rock salt lanthanum nitride (space group Fm-3m) / B3LYP / calculated VBM–CBM gap 1.3 eV
CrMoN2 (space group P3m1), manganese at the chromium position (site 1 of 2), 12.5% Mn doping / DFT-LDA (remark: doubtful) / lattice parameter a 2.746 Å / cell length c 10.69 Å / ⟨dNN⟩ (dopant site, 6-fold coordination) 2.024 Å / relative change in volume per atom -0.037 %
CdZn4S4Se (space group Cm), neutral antisite cadmium on the zinc sublattice (site 3 of 4), 30-atom simulation cell, with respect to the elemental phases / SCAN (remark: doubtful: it includes the strain energy of another functional's geometry) / energy of formation 0.2 eV
MgCo2(10-10) (space group P6_3/mmc), 8.2 Å thick layer / DFT (PBEsol) / magnetic moment per atom 0.9 μB/atom
skippenite (Bi2Se2Te), free-standing 2D crystal, 2-layer / PBE+D3(BJ) / electron affinity 4.8 eV
HfZr2VN4 (space group Cmmm) / MACE-MPA-0 (machine-learned potential) / B0 224 GPa
Nb2WCN2(11-20) (space group P3m1), 8.8 Å thick layer / r2SCAN meta-GGA (remark: doubtful: it includes the strain energy of another functional's geometry) / surface formation energy 3.3 J m⁻²
tetragonal lead titanate / DFT (PBE) (remark: doubtful: it relaxed to a cell whose proportions differ from the given one's by over 8%) / cell volume per atom 14 Å³/atom [measured: volume = 12.68 Å³/atom (298 K, diffraction)]
InGa5P3Sb2As (space group Pm) / PBE+SOC (remark: doubtful: it includes the strain energy of another functional's geometry) / E_f -0.2 eV per atom
CdAs2O6 (cadmium metaarsenate) (space group P-31m), (11-20) facet, 9.8 Å thick layer / DFT (PBE) / E_vac − E_VBM 7.5 eV
GaAl3As3Sb(010) (space group Cm), 4.1 Å thick layer / DFT-LDA / E_vac − E_VBM 5.6 eV
ordered Ga0.5Al1.5O3 (space group Pm) / DFT (PBEsol) / average distance between Al and its 5 nearest neighbours 1.936 Å
LaAu (space group Pm-3m), (110) surface, 10.5 Å film / RPBE (remark: doubtful: it includes the strain energy of another functional's geometry) / surface formation energy 0.5 J m⁻²
Sn2ZrPtS4Se4, neutral antisite tin on the selenium sublattice (next to 2 Sn and 1 Zr) in a sheet, supercell of 36 atoms / r2SCAN+rVV10 (remark: doubtful) / workfunction 5.0 eV
CoPd3Ni2 (space group C2/m) / DFT-LDA / E_f 0.1 eV per atom
δ-tungsten mononitride / DFT (PBE) / cell volume per atom 10 Å³/atom [measured: volume = 10.23 Å³/atom (diffraction)]
zinc-blende GaN (space group F-43m), (110) surface, 11.2 Å film / DFT (PBEsol) (remark: doubtful: it includes the strain energy of another functional's geometry) / surface formation energy 2.0 J m⁻²
ordered SnS1.5Se0.5 (space group Cm), free-standing 2D crystal, 3-layer / r2SCAN+D3(BJ) / hole effective mass mh* harmonically averaged over directions 0.477 mₑ
Sn2SSe (space group R-3m), (11-20) surface, 4.1 Å film / DFT (PBEsol) / average distance from each atom to its closest neighbor 2.651 Å / height difference between the highest and lowest nuclei in the film 2.077 Å / minimum interatomic distance 2.618 Å
TlInBi2(100) (space group Pmma), 7.2 Å thick layer / revPBE / workfunction 3.7 eV
Li2TaNbO6 (space group R3), tungsten at the niobium position, 1 in every 4 substituted / RPBE / M_tot per cell 1 Bohr magnetons / largest local magnetic moment (spin contribution) 0.620 Bohr magnetons
MoReSn2S8 (space group P3m1), neutral sulfur vacancy (site 7 of 8), 36-atom simulation cell, with respect to the elemental phases / PET-OMAD-S (machine-learned potential) (remark: doubtful: it includes the strain energy of another functional's geometry) / energy of formation 1.1 eV
ZrS2 (zirconium disulfide) (space group P-3m1), neutral antisite sulfur on the zirconium sublattice, biaxially strained by -4.5% in the (0001) plane, cell of 27 atoms / PBE+D3(BJ) / mean outward relaxation of the nearest neighbours around the defect -0.067 Å / maximum host-atom displacement 0.108 Å
pyrite-type silicon diphosphide (space group Pa-3), neutral phosphorus vacancy, supercell of 24 atoms / DFT (PBEsol) / mean outward relaxation of the nearest neighbours around the defect 0.051 Å / maximum host-atom displacement 0.193 Å
TaNb3C3 (space group R3m), tungsten at the tantalum position, 1 in every 4 substituted / r2SCAN meta-GGA / substitution energy E_sub 1.1 eV
Ge7C (space group P3m1) / DFT (PBEsol) / lattice parameter a 3.829 Å / cell length c 12.68 Å
ZrNi4Zn (space group F-43m), hafnium at the zirconium position, 1 in every 4 substituted / LAK (remark: doubtful: it includes the strain energy of another functional's geometry) / substitution energy E_sub 0.0 eV
ordered CdSe0.2Te0.8 (space group Cm), neutral tellurium self-interstitial, 30-atom simulation cell, with respect to the elemental phases / DFT (PBEsol) / energy of formation 1.4 eV
Mn2HgS3(100) (space group Imm2), 8.1 Å thick layer / DFT (PBE) / average distance from each atom to its closest neighbor 2.393 Å / height difference between the highest and lowest nuclei in the film 6.548 Å / minimum interatomic distance 2.340 Å
Pt3Ni3Al2 (space group Pmmm), iron at the aluminum position (next to 8 Ni and 4 Pt), biaxial ε∥ = +2.4% on (001), 12.5% Fe / DFT (PBE) / lattice parameter a 3.729 Å / b lattice parameter 3.930 Å / cell length c 7.374 Å / ⟨dNN⟩ (dopant site, 12-fold coordination) 2.620 Å / relative change in volume per atom -0.042 %
HfTi2N3 (space group P-3m1), neutral boron at an interstitial site, supercell of 24 atoms / DFT (PBE) / density of electronic states g(E) within roughly 0.4 eV on either side of the Fermi level 0.383 states/eV per atom
WMoGe2Si2(110) (space group P4mm), 4.6 Å thick layer / DFT (PBE) / workfunction 4.5 eV